Computed values

orthorhombic NiIrGeSi (No. 31) by PET-OMat-S (machine-learned potential) (remark: without LO-TO splitting) => highest optical phonon frequency at Γ 363 cm⁻¹
orthorhombic Nb2CSi (No. 59), pressurized to 3 GPa by DFT-r2SCAN => unit-cell parameter a 3.125 Å, b-axis length 4.779 Å, cell length c 7.517 Å, density ρ 6.683 g/cm3, avg. NN distance rNN 2.240 Å, mean Nb-site bond distance (CN = 2) 2.142 Å
WO3 (P4/nmm), -3% biaxial strain in the (110) plane, other dimensions held by SevenNet-l3i5 (machine-learned potential) => strain-induced change in total energy 48.43 meV per atom, half-trace of the in-plane stress tensor (compression negative) -19.98 GPa
BaSrHfSnO6 (P42/mmc), -4.5% biaxial strain in the (001) plane by DFT-PBEsol (remark: doubtful) => hole effective mass (harmonic mean over directions) 1.134 mₑ
α-AlNaO2 (No. 166), under biaxial strain of -1.2% in the (0001) plane by DFT-PBE (remark: doubtful) => hole effective mass (harmonic mean over directions) 1.043 mₑ
orthorhombic SnPbO3 (No. 38), under biaxial strain of +1.5% in the (010) plane by r2SCAN+rVV10 => theoretical direct band gap 2.191 eV; vs experiment: unstrained SnPbO3 (Fd-3m): band gap 2.8 eV (powder, UV-vis diffuse reflectance)
hexagonal CrN (No. 187) by PET-OMat-S (machine-learned potential) => mean atomic volume 8.1 Å^3/atom; vs experiment: CrN (Fm-3m): volume 8.92 Å³/atom (diffraction)
thortveitite-type Mg2As2O7 (No. 12) by MACE-MPA-0+D3(BJ) (machine-learned potential) => mean atomic volume 12.1 Å^3/atom; vs experiment: volume 11.77 Å³/atom (diffraction)
hexagonal CuNiZr (No. 189), ε_[1-100] = +1.5%, uniaxial by PET-OMAD-S (machine-learned potential) => mean atomic volume 14.5 Å^3/atom
rhombohedral ordered Mg0.5Cd0.5S (No. 160), under biaxial strain of -2% in the (0001) plane by PET-OMat-S (machine-learned potential) (remark: without LO-TO splitting) => highest optical phonon frequency at Γ 330 cm⁻¹
Sn5GeSi4 (R3m), -1% biaxial strain in the (11-20) plane by DFT-PBEsol => DOS within ~0.2 eV of EF 0.177 states/eV per atom, strain-induced change in total energy 1.488 meV per atom, half-trace of the in-plane stress tensor (compression negative) -0.958 GPa
Nb2TaS6, atomically thin sheet by DFT-PBE => DOS within ~0.2 eV of EF 0.505 states/eV per atom
orthorhombic Ga2InAs2Sb (No. 44), under biaxial strain of -2% in the (001) plane by DFT-PBEsol => mean atomic volume 25.7 Å^3/atom
CsCl-type AgMg by DFT-PBE => unit-cell parameter a 3.334 Å, density ρ 5.924 g/cm3, avg. NN distance rNN 2.887 Å; vs experiment: a = 3.32 Å (B2), density 6.111 g/cm³ (beta', single crystal, 77 K)
tetragonal Ca4PSbO (No. 107) by DFT (LDA) => hole effective mass (harmonic mean over directions) 0.324 mₑ
trigonal Pd2Co5Ni (No. 156), under biaxial strain of -1.5% in the (0001) plane by DFT-r2SCAN => DOS within ~0.2 eV of EF 0.766 states/eV per atom, spin polarization near the Fermi level -60.65 %, maximum site-projected spin moment 2.003 μB